Calculated properties

Compound & Symmetry & System & Theory & Ionization potential (IP) [eV] & experiment \\
\hline
monoclinic SnSSe & C2/m, #12 & 2D form, 3-layer stack & r²SCAN+D3(BJ) & 6.48 & - \\
tungstenite (WS2) & P63/mmc, #194 & 2D form, number of layers: 1 & DFT-LDA & 5.94 & WS2 (R3m): ionisation energy = 5.74 eV (film, 1 layer) \\
rhombohedral LiAgCl2(11-20) & R-3m, #166 & 3.7 Å thick film & GGA-PBE & 7.09 & - \\
rhombohedral MgSnN2(11-20) & R3m, #160 & 8.4 Å thick film & DFT-LDA & 5.23 & - \\
trigonal Ga2NP(11-20) & P3m1, #156 & 3.5 Å thick film & vdW-DF-C09 & 5.37 & - \\
orthorhombic BaCl2(001) & - & 18.7 Å thick film & PBEsol+D3 & 6.76 & - \\
orthorhombic Cs2LiVS4(100) & Fddd, #70 & 7.3 Å thick film & GGA-PBEsol & 3.87 & - \\
HfTiO4 & C2 & (100) surface, 9.7 Å film & GGA-PBEsol & 7.69 & - \\
rocksalt ScN(001) & Fm-3m, #225 & 18.0 Å thick film & HSE06 hybrid DFT & 3.98 & - \\
tetragonal BaSrO2(110) & P4/mmm, #123 & 8.2 Å thick film & PBE+rVV10L & 3.11 & - \\
MgSiN2 & - & thin film exposing the (110) face, thickness ≈ 10 Å, indices referred to the ordered cell, Be substituted for the outermost Mg & GGA-PBE & 6.27 & - \\
GeSi3 & P2/m & (001) surface, 13.4 Å film, hydrogen-capped & revPBE & 4.41 & - \\
orthorhombic Cd3SeS2(100) & Imm2, #44 & 10.4 Å thick film & optB86b-vdW & 5.97 & - \\
zincblende CdSe(110) & F-43m, #216 & 17.2 Å thick film & GGA-PBEsol & 5.66 & CdSe (phase not stated): ionisation energy = 6.62 eV (single crystal, (110) face, 1x1 surface) \\
monoclinic HfZrO4(100) & P21, #4 & 10.1 Å thick film & GGA-PBEsol & 7.10 & - \\
trigonal CdZn2SeTe2(11-20) & P3m1, #156 & 8.5 Å thick film & PBE+D3 & 5.34 & - \\
anatase TiO2(110) & I41/amd, #141 & 5.3 Å thick film & PBE+U & 7.19 & TiO2 (anatase, I41/amd): ionisation energy = 7.3 eV (valence band maximum relative to vacuum) \\
tetragonal Bi2O2Se(101) & I4/mmm, #139 & 3.7 Å thick film & GGA-PBEsol & 5.14 & Bi2O2Se (I4/mmm): ionisation energy = 5.1 eV (n-type, valence band level) \\
hexagonal Ca2Cl3Br(11-20) & P-6m2, #187 & 4.7 Å thick film & PBE+D3(BJ) & 6.51 & - \\
GaVC2 & R3m & (11-20) surface, 6.5 Å film & GGA-PBEsol & 4.39 & - \\
orthorhombic SnF2(001) & - & 8.2 Å thick film & HSEsol & 6.49 & - \\
monoclinic Hf3ZrS8 & P2/m, #10 & 2D form, number of layers: 1 & PBE+D3(BJ) & 6.36 & - \\
WMoS2Se2 & - & Cl substituting for Se in a sheet, under +2.25% of biaxial strain in its plane, 12.5% Cl & HSE06 hybrid DFT & 4.59 & - \\
NbN & I41md & (110) surface, 6.2 Å film & PW91 & 2.98 & - \\